SnBiSbSe<sub>4</sub> (R3m, no. 160) by rev-vdW-DF2 -> unit-cell parameter a 4.140 Å, c-axis length 39.59 Å, density ρ 6.488 g/cc, nearest-neighbor distance averaged over all atoms 2.871 Å
GaAl2P3 (C222), -1% biaxial strain in the (010) plane by GGA-PBEsol -> unit-cell parameter a 5.407 Å, unit-cell parameter b 16.54 Å, c-axis length 5.405 Å, density ρ 2.976 g/cc, nearest-neighbor distance averaged over all atoms 2.355 Å, shortest Al–neighbor distance in the first coordination shell 2.357 Å
Fe<sub>2</sub>PtNi (P2/m, no. 10) by GGA-PBE -> unit-cell parameter a 4.466 Å, unit-cell parameter b 2.663 Å, c-axis length 4.525 Å, density ρ 11.89 g/cc, nearest-neighbor distance averaged over all atoms 2.600 Å, β (conventional cell) 108.4 °
ScCu<sub>3</sub>In<sub>2</sub>O<sub>6</sub> (C2/m, no. 12), +2.4% biaxial strain in the (001) plane by GGA-PBEsol -> unit-cell parameter a 17.47 Å, unit-cell parameter b 3.353 Å, c-axis length 5.963 Å, density ρ 5.632 g/cc, nearest-neighbor distance averaged over all atoms 1.907 Å, shortest Cu–neighbor distance in the first coordination shell 1.813 Å
tetragonal Ba-122, +1% biaxial strain in the (001) plane by GGA-PBEsol -> unit-cell parameter a 3.948 Å, c-axis length 12.17 Å, density ρ 6.983 g/cc, nearest-neighbor distance averaged over all atoms 2.509 Å, shortest As–neighbor distance in the first coordination shell 2.296 Å, largest As–ligand distance in the first coordination shell 2.296 Å [expt.: unstrained BaFe2As2 (tetragonal ThCr2Si2-type, I4/mmm): a = 3.962, c = 13.017 Å (powder, 297 K, X-ray diffraction)]
GeSiO<sub>4</sub> (P2<sub>1</sub>, no. 4) by GGA-PBE -> unit-cell parameter a 5.049 Å, unit-cell parameter b 8.540 Å, c-axis length 5.154 Å, density ρ 2.824 g/cc, β (conventional cell) 119.3 °
KLaTiNbO6 (F-43m), +0.8% uniaxial strain along [111] by GGA-PBEsol -> unit-cell parameter a 7.902 Å, density ρ 5.585 g/cc, nearest-neighbor distance averaged over all atoms 2.118 Å, shortest O–neighbor distance in the first coordination shell 1.957 Å, largest O–ligand distance in the first coordination shell 1.994 Å, mean transverse normal strain -0.228 %
Mn<sub>10</sub>Ge<sub>3</sub>Si<sub>3</sub> (P-62m, no. 189) by GGA-PBE -> unit-cell parameter a 7.018 Å, c-axis length 4.885 Å
Lu<sub>2</sub>Ge<sub>2</sub>O<sub>5</sub> (P-3m1, no. 164), at 2 GPa by GGA-PBE -> unit-cell parameter a 3.386 Å, c-axis length 12.80 Å, density ρ 7.514 g/cc, nearest-neighbor distance averaged over all atoms 2.262 Å, shortest Ge–neighbor distance in the first coordination shell 2.386 Å, largest Ge–ligand distance in the first coordination shell 2.411 Å
Ca2LaNbO6 (Pmm2) by GGA-PBEsol -> unit-cell parameter a 3.894 Å, unit-cell parameter b 7.775 Å, c-axis length 5.621 Å, density ρ 3.982 g/cc, nearest-neighbor distance averaged over all atoms 2.046 Å
Ag3Zn3Ge2 (Pmm2) by r2SCAN meta-GGA -> unit-cell parameter a 4.595 Å, unit-cell parameter b 5.797 Å, c-axis length 4.967 Å, density ρ 8.345 g/cc, nearest-neighbor distance averaged over all atoms 2.776 Å, shortest Zn–neighbor distance in the first coordination shell 2.761 Å
InSbPAs (Pmm2), +1.5% biaxial strain in the (010) plane by GGA-PBEsol -> unit-cell parameter a 4.040 Å, unit-cell parameter b 5.503 Å, c-axis length 4.129 Å, density ρ 6.195 g/cc, nearest-neighbor distance averaged over all atoms 2.685 Å, shortest P–neighbor distance in the first coordination shell 2.672 Å
Ti3Co3Ge2Si (P-6) by GGA-PBEsol -> unit-cell parameter a 6.034 Å, c-axis length 3.724 Å, density ρ 6.982 g/cc, nearest-neighbor distance averaged over all atoms 2.397 Å
ZnIn<sub>6</sub>GeN<sub>8</sub> (P3m1, no. 156) by GGA-PBE -> unit-cell parameter a 6.975 Å, c-axis length 5.640 Å, density ρ 6.561 g/cc, nearest-neighbor distance averaged over all atoms 2.035 Å
La<sub>2</sub>AuZn (P4/mmm, no. 123), +2.4% biaxial strain in the (001) plane by GGA-PBE -> unit-cell parameter a 3.885 Å, c-axis length 7.265 Å, density ρ 8.178 g/cc, nearest-neighbor distance averaged over all atoms 3.292 Å, shortest Zn–neighbor distance in the first coordination shell 3.290 Å, largest Zn–ligand distance in the first coordination shell 3.290 Å
IrPtSi<sub>2</sub> (P2<sub>1</sub>/m, no. 11) by GGA-PBEsol -> unit-cell parameter a 5.421 Å, unit-cell parameter b 3.550 Å, c-axis length 6.034 Å, density ρ 12.69 g/cc, nearest-neighbor distance averaged over all atoms 2.408 Å, β (conventional cell) 90.60 °
CdMg<sub>3</sub>S<sub>3</sub>Te (P3m1, no. 156), +2% biaxial strain in the (0001) plane by r2SCAN meta-GGA -> unit-cell parameter a 4.270 Å, c-axis length 13.35 Å, density ρ 3.223 g/cc, nearest-neighbor distance averaged over all atoms 2.517 Å, shortest S–neighbor distance in the first coordination shell 2.445 Å, largest S–ligand distance in the first coordination shell 2.577 Å
Ga<sub>2</sub>Al<sub>3</sub>P<sub>3</sub>As<sub>2</sub> (R3m, no. 160), +1.5% uniaxial strain along [0001] by GGA-PBE -> unit-cell parameter a 3.947 Å, c-axis length 49.21 Å, density ρ 3.474 g/cc, nearest-neighbor distance averaged over all atoms 2.421 Å, shortest As–neighbor distance in the first coordination shell 2.447 Å, largest As–ligand distance in the first coordination shell 2.508 Å
InAlAsSb (P3m1, no. 156) by DFT-LDA -> unit-cell parameter a 4.261 Å, c-axis length 7.083 Å, density ρ 5.045 g/cc, nearest-neighbor distance averaged over all atoms 2.591 Å, shortest As–neighbor distance in the first coordination shell 2.550 Å, largest As–ligand distance in the first coordination shell 2.616 Å
Mn<sub>2</sub>AsP<sub>2</sub> (P6<sub>3</sub>/mmc, no. 194), +0.75% biaxial strain in the (11-20) plane by rev-vdW-DF2 -> unit-cell parameter a 2.989 Å, c-axis length 16.96 Å, density ρ 6.289 g/cc, nearest-neighbor distance averaged over all atoms 2.301 Å, shortest As–neighbor distance in the first coordination shell 2.465 Å, largest As–ligand distance in the first coordination shell 2.474 Å
rhombohedral aluminium carbide, +2% uniaxial strain along [0001] by GGA-PBEsol -> unit-cell parameter a 3.331 Å, c-axis length 25.49 Å, density ρ 2.928 g/cc, nearest-neighbor distance averaged over all atoms 1.981 Å, shortest C–neighbor distance in the first coordination shell 1.946 Å, largest C–ligand distance in the first coordination shell 2.220 Å [expt.: unstrained Al4C3 (9R, R-3m): a = 3.33, c = 24.89 Å (X-ray diffraction); unstrained Al4C3 (hexagonal, R-3m): density = 2.95 g/cm³ (298 K)]
GePb3C3Sn (Pmm2), -1.5% uniaxial strain along [100] by r2SCAN meta-GGA -> unit-cell parameter a 3.731 Å, unit-cell parameter b 7.943 Å, c-axis length 5.554 Å, density ρ 8.565 g/cc, nearest-neighbor distance averaged over all atoms 2.327 Å, shortest Sn–neighbor distance in the first coordination shell 2.228 Å
Pb<sub>2</sub>Si<sub>3</sub>C<sub>3</sub>Sn<sub>2</sub> (R3m, no. 160), at 16 GPa by DFT-LDA -> unit-cell parameter a 3.101 Å, c-axis length 55.52 Å, density ρ 8.322 g/cc, nearest-neighbor distance averaged over all atoms 2.156 Å, shortest C–neighbor distance in the first coordination shell 1.793 Å, largest C–ligand distance in the first coordination shell 2.012 Å
Ta<sub>4</sub>WN<sub>4</sub>Cl<sub>4</sub> (P3m1, no. 156) by rev-vdW-DF2 -> unit-cell parameter a 3.119 Å, c-axis length 26.69 Å, density ρ 8.165 g/cc, nearest-neighbor distance averaged over all atoms 2.215 Å, shortest Ta–neighbor distance in the first coordination shell 1.971 Å, largest Ta–ligand distance in the first coordination shell 2.033 Å